First-principles data

crystal	space group	case	theory	remark	mean atomic volume [Å³/atom]	measured
CaZnAsF	P4/nmm, no. 129	-	DFT (PBEsol)	-	17.0	-
In2Sb2TeS3Se2	Pm	-	PET-OMat-S+D3(BJ) (machine-learned potential)	-	26.9	-
Pb2SnNbO6	R3m, no. 160	-	SOGGA	-	13.9	-
NbMo7	Im-3m, no. 229	-	DFT (r2SCAN)	-	15.9	-
Ba8Ni3Pt	R-3m, no. 166	-	DFT (PBEsol)	-	40.3	-
RbK2ReO4	I-4, no. 82	at a pressure of 5 GPa	SevenNet-0 (machine-learned potential)	-	18.2	-
SrMg2Pd	R3m, no. 160	-	SevenNet-l3i5 (machine-learned potential)	-	27.4	-
LuSc2Co3C6	C2, no. 5	-	DFT (r2SCAN)	-	10.7	-
fergusonite lutetium orthotantalate	C2/c, no. 15	-	DFT (r2SCAN)	-	11.8	LuTaO4 (P2/c): volume 11.92 Å³/atom (diffraction)
ZrRuIrAl	Imm2	-	DFT (PBEsol)	-	15.3	-
Zr5Co4Cu	P4/mmm, no. 123	-	hybrid DFT (HSE06)	-	16.0	-
MoPtAl2	P4/mmm	-	SevenNet-l3i5 (machine-learned potential)	-	15.0	-
Ta5W	P-3m1, no. 164	-	DFT (PBEsol)	-	17.3	-
KMgCuS2	P2/c, no. 13	at a pressure of 4.5 GPa	DFT (r2SCAN)	-	20.4	-
3R-silver indium oxide	-	+1.6% equibiaxial strain in (11-20)	PBEsol+D3(BJ)	-	14.8	unstrained AgInO2 (R-3m): volume 14.63 Å³/atom (diffraction)
In3GaSeS3	Pm	-3% biaxial strain in the (001) plane	DFT (PBEsol)	doubtful: it relaxed to a cell whose proportions differ from the given one's by over 8%	21.8	-